Calculated properties

Crystal & Symmetry & System & Theory & Remark & Result & lab value \\
\hline
Ba2ZnV2O8 & P21/c & - & B3LYP & - & calculated VBM–CBM gap 5.4 eV & - \\
tetragonal zircon BiVO4 & I41/amd & - & revTPSS & - & average volume per atom 14 Å³/atom & volume 14.63 Å³/atom (diffraction) \\
LaPt & Cmcm & - & vdW-DF-cx & - & cell parameter a 3.930 Å; b-axis length 11.012 Å; unit cell dimension c 4.520 Å & a = 3.974, b = 11.037, c = 4.558 Å (on the paper's own axes) \\
RbSc(SeO3)2 & P6_3mc & - & r2SCAN+D3 & - & average volume per atom 16 Å³/atom & volume 16.57 Å³/atom (298 K, diffraction) \\
HfRh3 & Pm-3m & - & r2SCAN+D3 & - & cell parameter a 3.899 Å & a = 3.916 Å (Cu3Au type) \\
zircon-type GdVO4 & - & - & vdW-DF-cx & - & calculated VBM–CBM gap 3.0 eV & - \\
AuCl3 & P2_1/c & - & r2SCAN & - & cell parameter a 6.687 Å; b-axis length 11.167 Å; unit cell dimension c 6.555 Å; β 113.77 ° & a = 6.57, b = 11.04, c = 6.44 Å (X-ray cell quoted from Acta Cryst. 11, on the paper's own axes) \\
cotunnite-type SnCl2 & Pnma & - & BEEF-vdW & - & average volume per atom 31 Å³/atom & volume 26.49 Å³/atom (diffraction) \\
alpha-Pt2Si & - & - & r2SCAN & - & average volume per atom 15 Å³/atom & volume 15.49 Å³/atom (diffraction) \\
Zn2GeO4 & R-3 & - & vdW-DF-cx & - & E_form -1.6 eV atom⁻¹ & - \\
chalcopyrite LiInTe2 & I-42d & - & r2SCAN & - & E_form -0.8 eV atom⁻¹ & - \\
CeVO4 & I41/amd & - & r2SCAN0 & - & elastic modulus C33 320 GPa; elastic modulus C44 41.5 GPa; elastic modulus C66 8.1 GPa & - \\
spinel ZnFe2O4 & - & - & r2SCAN+D4 & - & cell parameter a 8.468 Å & a = 8.43 Å (franklinite, spinel) \\
uvarovite (Ca3Cr2Si3O12) & - & - & r2SCAN0 & - & local spin moment on Cr 2.48 Bohr magnetons & - \\
NiPS3 & C2/m & on the r2SCAN+rVV10 structure & HISS & - & calculated minimum vertical gap between the valence and conduction bands 3.69 eV & band gap 1.6 eV (monoclinic, approximate) \\
BaCu2GeS4 & P3_121 & - & HSE06+D3 & - & E_form -1.0 eV atom⁻¹ & - \\
alpha-Na3SbS4 & - & - & BLYP & without LO-TO splitting & highest Γ-point phonon frequency 342 cm^-1 & - \\
Sr3Cr2O8 & R-3m & - & PBE & - & local spin moment on Cr 0.72 Bohr magnetons & - \\
zinc-blende BP & - & - & PBE+D3 & - & shear modulus (isotropic average) 168 GPa; polycrystalline Young's modulus E 380 GPa; ν_iso 0.128; elastic modulus C11 351 GPa; elastic modulus C12 79.7 GPa; elastic modulus C13 79.7 GPa & shear modulus 136 GPa, Young's modulus 324 GPa, Poisson's ratio 0.19, C11 315 GPa (293 K), C12 100 GPa (zincblende, 298 K, Brillouin scattering) \\
alpha-CuInSe2 & - & - & rev-vdW-DF2 & - & longitudinal wave velocity vl 3.87 km/s; shear wave velocity 1.91 km/s; Debye temperature TD 216 K & longitudinal speed of sound 3.77 km/s (diamond-like, literature experiment), transverse speed of sound 2.1 km/s (diamond-like, literature experiment), Debye temperature 222 K \\
α-ZnMoO4 & - & - & HSE06+D3 & D3 may have made this false & ion-clamped dielectric constant 3.32 & - \\
CoGa3 & P4_2/mnm & - & revTPSS & - & magnetization M 0.0 μB/atom & - \\
hcp Co & P6_3/mmc & - & vdW-DF3-opt2 & - & bulk elastic modulus 232 GPa & bulk modulus 191 GPa \\
niter (KNO3) & - & on the r2SCAN+D4 structure & r2SCAN & - & ion-clamped dielectric constant 2.10 & - \\
dolomite CaMg(CO3)2 & - & - & r2SCAN+D4 & - & cell parameter a 4.809 Å; unit cell dimension c 15.912 Å & a = 4.81, c = 16.01 Å (dolomite) \\
hcp Sc & P63/mmc & - & LAK & - & magnetization M 0.7 μB/atom & - \\
Be2SiO4 & R-3 & - & optB86b-vdW & - & cell parameter a 12.532 Å; unit cell dimension c 8.290 Å & a = 12.472, c = 8.252 Å (phenacite, 298 K, X-ray diffraction) \\
phenacite-type Li2WO4 & - & - & r2SCAN & - & E_form -2.4 eV atom⁻¹ & formation enthalpy -1603 kJ/mol, or -2.373 eV/atom \\
Na2Ta4O11 & R-3c & on the r2SCAN structure & r2SCAN with spin-orbit coupling & - & calculated VBM–CBM gap 3.9 eV & band gap 4.1 eV (powder, UV-vis diffuse reflectance) \\
1T-VSe2 & - & - & revPBE+D3 & - & elastic modulus C33 77.8 GPa; elastic modulus C44 40.2 GPa; elastic modulus C66 67.2 GPa & - \\
Cu2CdSiS4 & Pmn2_1 & - & vdW-DF-cx & - & calculated VBM–CBM gap 1.1 eV & band gap 2.45 eV (orthorhombic) \\
olivine-type Cd2GeO4 & - & - & r2SCAN & - & cell parameter a 11.186 Å; unit cell dimension c 5.227 Å & a = 11.12, b = 6.57, c = 5.19 Å (diffraction, on the paper's own axes) \\